Computed values

- ReTe2 (P-6m2): hybrid DFT (HSE06) calculated electronic band gap 0.00 eV
- C18H10F2N2O4 (P21/c): PBEsol+D3 calculated electronic band gap 0.00 eV
- CdPb5S2Se4 (P1): MGGAC calculated electronic band gap 0.93 eV
- Al4IrNiCo2 (Pmm2): DFT (LDA) calculated electronic band gap 0.00 eV
- Ni4Fe5Si3 (Imm2), Imm2-ordered, unlike-pair fraction 50%: hybrid DFT (HSE06) calculated electronic band gap 0.00 eV
- NiPbH6 (R-3m), -2.4% biaxial strain in the (10-10) plane: TPSSh calculated electronic band gap 2.91 eV
- CoCaS2O8 (C2/m), under uniaxial strain of +1% in the [100] direction: evGW@r²SCAN calculated electronic band gap 7.98 eV
- ZnCuS2O8 (C2/m), +2.25% (001) biaxial strain, out-of-plane dimension fixed: DFT (r2SCAN) calculated electronic band gap 0.66 eV
- CdTi2I4 (C2/m), -0.8% (001) biaxial strain: hybrid DFT (HSE06) calculated electronic band gap 0.37 eV
- GaAl5N5As (P1), -1.2% (001) biaxial strain: DFT (r2SCAN) calculated electronic band gap 1.47 eV
- Li3PO4 (I-42m): hybrid DFT (HSE06) calculated electronic band gap 8.07 eV; vs measured: Li3PO4 (Pnma): optical gap = 8.37 eV (single crystal, 78 K, optical absorption edge at K = 100 cm-1)
- W3NbSe7Te (P3m1): DFT (r2SCAN) calculated electronic band gap 0.00 eV
- Cd3HgSe2Te2 (P3m1): DFT (PBEsol) calculated electronic band gap 0.00 eV
- Ag2BaSiSe2Te2 (Fmm2): hybrid DFT (HSE06) calculated electronic band gap 1.29 eV
- ZrLuN2 (P4/mmm): r²SCAN+rVV10 calculated electronic band gap 0.00 eV
- ordered Mg0.25Zn0.75O (Pm), under uniaxial strain of -1.5% in the [001] direction: HSE06@PBE calculated electronic band gap 3.12 eV; vs measured: Mg0.25Zn0.75O (alloy, P63mc): band gap = 3.83 eV (film, optical absorption)